DFT results

1. CoPd₅ (space group Cmmm): r2SCAN magnetization M 0.6 μB per atom
2. AgCd2GaSe4 (space group Pm): PBEsol formation energy from the elements -0.4 eV per atom
3. MgZrCoIn (space group P42/mmc): r2SCAN magnetization M 0.3 μB per atom
4. GaAl2Se3 (space group C2/m), on the lattice of GaAl2Te3: rev-vdW-DF2 average electron effective mass 0.29 m₀
5. YGaH6 (space group Fm-3m): r2SCAN mean atomic volume 14 Å³/atom
6. TiMnRh₂ (space group P4/mmm), using the ScMnRh₂ cell parameters: PBEsol nearest-neighbor distance averaged over all atoms 2.673 Å, average of the 8 shortest interatomic distances from the Ti site 2.673 Å
7. NiNb₂O₆ (space group P-42₁m): N12 (remark: doubtful: it includes the strain energy of another functional's geometry) formation energy from the elements -2.2 eV per atom
8. Hg₂Be₂S₃Te (space group Cm): HSE06 calculated band gap Eg 1.5 eV
9. La₃RuAl (space group Fmmm): PBEsol N(E) within ~0.2 eV of EF 0.766 states/eV per atom
10. Sn₂CuIn₂ (space group C2/m): PET-OMat-S (machine-learned potential) bulk modulus 50 GPa
11. C4H4N8 (space group P21/c), at 4 GPa: TASK (remark: doubtful) harmonic mean of the directional hole effective masses 2.283 m₀
12. palmierite-type Ba₃Nb₂O₈: HSE06 mean atomic volume 17 Å³/atom; vs experimental value: volume 17.29 Å³/atom (diffraction)